{"compound": "MoIr3", "space_group": "P63/mmc", "method": "PBEsol", "volume [Å³/atom]": 14.2, "experimental value": "volume = 14.29 Å³/atom (diffraction)"}
{"compound": "Ag1 Rh1 Ti4", "space_group": "P4/mmm, #123", "method": "r2SCAN+rVV10", "volume [Å³/atom]": 16.1}
{"compound": "Ba4 Bi5 Pb2", "space_group": "P2/m, #10", "method": "r²SCAN", "volume [Å³/atom]": 39.2}
{"compound": "Al2 Ir1", "space_group": "Cmcm, #63", "method": "MACE-MPA-0 (machine-learned potential)", "volume [Å³/atom]": 15.3}
{"compound": "β-BeO", "method": "HSE06", "volume [Å³/atom]": 7.1, "experimental value": "volume = 6.97 Å³/atom (diffraction)"}
{"compound": "Co1 Pd3", "space_group": "P4/mmm, #123", "method": "SevenNet-l3i5 (machine-learned potential)", "volume [Å³/atom]": 14.3}
{"compound": "NaPrS2", "space_group": "R-3m", "method": "MACE-MPA-0 (machine-learned potential)", "volume [Å³/atom]": 25.4}
{"compound": "Hg2 S1 Se5 Zn4", "space_group": "Cm, #8", "method": "r²SCAN", "volume [Å³/atom]": 24.3}